Simulation summary

| crystal | symmetry | method | net moment [μB per atom] | expt. |
|---|---|---|---|---|
| Fe2Rh3Zn | P4/mmm | r2SCAN meta-GGA | 1.54 | - |
| Hf2TiCo2Pd2As4 | Pm | r2SCAN meta-GGA | 0.13 | - |
| MgNiFe4O8 | C2/m | r²SCAN+U | 0.14 | MgNiFe4O8 (alloy, Fd-3m): saturation moment per atom = 0.2132 μB (nanostructure, 5 K, SQUID saturation magnetization) |
| Ir2CrGa | P4/mmm | r2SCAN meta-GGA | 0.00 | - |
| Mn5Si | Amm2 | r2SCAN meta-GGA | 0.35 | - |
| NiPd6Zn2 | Fmmm | r2SCAN meta-GGA | 0.17 | - |
| TiMn2Pt3 | Cmmm | r2SCAN meta-GGA | 0.22 | - |
| Sr2FeSbO6 | C2/m | r²SCAN+U | 0.00 | - |
| Rb2Ce2ZrSe6 | C2/m | r²SCAN+rVV10 | 0.00 | - |
| TiVMnN | I4mm | r2SCAN meta-GGA | 0.17 | - |
| CoPt2 | Pnma | r2SCAN meta-GGA | 0.95 | - |
| Cu3WO6 | Pa-3 | r²SCAN+U | 0.00 | - |
| Tl3LaNp2S6 | C2/m | r²SCAN+rVV10 | 0.00 | - |
| Ba10MnRu4O20 | I4/mmm | r²SCAN+U | 0.34 | - |
| CuZrI6 | C2 | r²SCAN+rVV10 | 0.00 | - |
| CoNi6Zn3 | P21/m | r2SCAN meta-GGA | 0.40 | - |
| Na2TiCl4 | Pbam | r²SCAN+U | 0.00 | - |
| Eu2PI | R-3m | r²SCAN+rVV10 | 3.50 | - |
| Y4Bi2N | I4/mmm | r²SCAN+rVV10 | 0.21 | - |
| ZrVGa2 | Pnma | r2SCAN meta-GGA | 0.00 | - |
| Ba2Ni2CuN2 | Cmce | r2SCAN meta-GGA | 0.00 | - |
| Ni7Pd3 | C2/m | r2SCAN meta-GGA | 0.67 | - |
| CsW3Br3Cl4 | P-31c | r²SCAN+U+rVV10 | 0.00 | - |
| Ni13Ga5 | C2/m | r2SCAN meta-GGA | 0.02 | - |
| SrNi3 | R-3m | r2SCAN meta-GGA | 0.22 | - |
| β-Cu(H2PO2)2 | - | r²SCAN+rVV10 | 0.00 | - |
| TlBa2Cu2AmO7 | Pmm2 | r²SCAN+U | 0.00 | - |
| Sr2TiRuO6 | Fm-3m | r2SCAN meta-GGA | 0.20 | - |
| NaIn2TiI6 | P1 | r²SCAN+U+rVV10 | 0.10 | - |
| Pu3Br3Cl4 | I-43d | r²SCAN+U | 1.70 | - |
| Cs3NaU3S8 | R-3m | r²SCAN+rVV10 | 0.40 | - |
| V2Cr3Si3 | Ibam | r2SCAN meta-GGA | 0.00 | - |